| Crystal | Symmetry | System | Functional | Remark | Heat of formation [eV/atom] | experiment |
|---|---|---|---|---|---|---|
| SrNiCu2 | R3m | - | DFT (r2SCAN) | - | 0.0 | - |
| BaCa2Sn intermetallic | Cmcm | - | r2SCAN-L | doubtful: it includes the strain energy of another functional's geometry | -0.5 | - |
| Cr3Si-type Nb3Al | - | - | OFR2 | - | -0.2 | formation enthalpy -77 kJ/mol (powder, 298 K, Knudsen effusion vapour pressure) |
| TaNb3Mo4 | P2/m | - | hybrid DFT (HSE06) | - | -0.1 | - |
| Rh2ZnIn2 | P4/mbm | - | hybrid DFT (HSE06) | doubtful: it includes the strain energy of another functional's geometry | -0.6 | - |
| Ba4PoI4 | C2/m | - | DFT (PBEsol) | - | -1.7 | - |
| cobalt platinum selenide (CoPtSe4) | C2/m | 2D sheet, thickness 1 layer | rev-vdW-DF2 | - | -0.2 | - |
| La4Pd3PtP2As2O4 | Fmm2 | - | DFT (PBEsol) | - | -2.0 | - |